Calculated properties

| Crystal | Symmetry | System | Theory | Remark | Result | experiment |
|---|---|---|---|---|---|---|
| monoclinic CuSc2TaN4 | P21/m | - | r²SCAN | - | net spin moment 0.00 μ_B/atom | - |
| triclinic Sn2(PO4)Cl (tin(II) chloride phosphate) | P-1 | - | r2SCAN+rVV10 | - | formation energy -1.88 eV per atom | - |
| monoclinic ZrNbMn2B8 | P2/m | - | r²SCAN | - | modulus of rigidity (G) 190 GPa; Young's modulus 451 GPa | - |
| orthorhombic ThCr2GeC | Cmcm | - | PBEsol | - | net spin moment 0.00 μ_B/atom | - |
| hexagonal LaRh | P63/mmc | - | r²SCAN | - | net spin moment 0.00 μ_B/atom | - |
| monoclinic Ag2CuPO4 | P21 | - | r2SCAN+rVV10 | the magnetic order is undecided | net spin moment 0.11 μ_B/atom | - |
| trigonal NiZnP2 | P-3m1 | - | r²SCAN | - | formation energy -0.20 eV per atom | - |
| orthorhombic Ba2SmMgN3 | Pnma | - | r²SCAN | - | formation energy -0.87 eV per atom | - |
| monoclinic Ni5O4(AsO4)2 | C2 | - | r2SCAN+U | not an altermagnet | current spin polarization along the optimal direction 0.00 %; maximum altermagnetic spin splitting 0.00 eV; mean altermagnetic spin-splitting energy ⟨ΔE⟩ 0.000 eV | - |
| CuAl2-type iron distannide | - | - | r²SCAN | - | largest local moment 2.50 μB; magnetization 0.00 T; spin polarization ratio at the Fermi energy (absolute value) 0.00 %; min(E_non-FM) − EFM -63.4 meV per magnetic atom | ordered moment 1.6 μB (tetragonal, for Fe, neutron diffraction) |
| orthorhombic Al3Si4Sb3 | Imm2 | - | r2SCAN+rVV10 | - | formation energy -0.04 eV per atom | - |
| YCo | R-3m | (0001) surface | r²SCAN | - | work function φ 2.95 eV | - |
| rhombohedral Zr3Ti2Mn3 | R3m | spin polarisation off | r²SCAN | - | formation energy 0.09 eV per atom | - |
| tetragonal PdGeO4 | I41md | - | r²SCAN | - | net spin moment 0.00 μ_B/atom | - |
| tetragonal Mg2Zr | I4/mmm | - | r²SCAN | - | formation energy 0.00 eV per atom | - |
| cubic CsPF6 (cesium hexafluorophosphate) | F-43m | - | r²SCAN | - | cell volume per atom 22.3 Å³ per atom | - |
| cubic Cs6BaCl8 | Fm-3m | (110) surface plane | r²SCAN | - | E_surf 0.23 J m-2 | - |
| orthorhombic Co2Al | Pnma | double counting: fixed, bands: r2scan, kelvin: 600 | r2SCAN+DMFT at 600 K with a fixed double counting | - | magnetic-ion share of the DMFT DOS at the gap edge where that share is smaller (0 if gapless or if a wide band sets the gap) 0.00 % | - |
| tetragonal LiGaS2 (lithium thiogallate) | I-42d | (211) surface plane | r²SCAN | - | E_surf 0.69 J m-2 | - |
| Sc6Ru8Ir8Si7 | Fm-3m | (331) surface | r²SCAN | - | E_surf 2.16 J m-2 | - |
| Ba6SrBr14 | R-3 | - | diffusion Monte Carlo on cohesion (with LDA's fixed nodes, against r2SCAN) | - | ΔE_coh (DMC − DFT) 0.08 eV per atom | - |
| monoclinic Re2RuZn2P3 | Cm | - | r2SCAN+rVV10 | - | cell volume per atom 14.4 Å³ per atom | - |
| tetragonal ScIrH3 | P4/mbm | - | r²SCAN | - | D_calc 8.91 g/cm³; formation energy ΔEcp relative to the most competing phases 228 meV atom⁻¹; energy of cohesion 4.06 eV per atom; electronic DOS g(EF) 0.39 per eV per atom | - |
| rhombohedral YZn4Ge2 | R-3m | - | r²SCAN | - | cell volume per atom 19.9 Å³ per atom | - |
| rhombohedral Si2O3NH | R3m | - | r2SCAN+rVV10 | - | modulus of rigidity (G) 28 GPa; Young's modulus 61 GPa | - |
| YMnO3 | P63cm | - | r2SCAN, by a search for non-collinear orders | - | net magnetic moment (non-collinear calculation) 0.00 μB per formula unit | - |
| monoclinic SrHf2CoP4 | P21/m | - | r²SCAN | - | D_calc 6.96 g/cm³; formation energy ΔEcp relative to the most competing phases 75 meV atom⁻¹; energy of cohesion 5.22 eV per atom; electronic DOS g(EF) 0.32 per eV per atom | - |
| orthorhombic ZrTcBN | Cmcm | - | r²SCAN | - | calculated band gap Eg 0.00 eV | - |
| monoclinic AlRuO3 | P2/c | - | r²SCAN | the magnetic order is undecided | net spin moment 0.00 μ_B/atom | - |
| K8Ti9Te18 | Cm | (11-1) surface | r2SCAN+rVV10 | - | E_surf 0.40 J m-2 | - |
| monoclinic SrCO3 (strontium carbonate) | C2/c | - | r²SCAN | - | cell volume per atom 13.4 Å³ per atom | SrCO3 (Pnma): volume 12.76 Å³/atom (diffraction) |
| monoclinic MnInO(AsO4) | C2/c | - | r2SCAN+U+rVV10 | - | formation energy -1.78 eV per atom | - |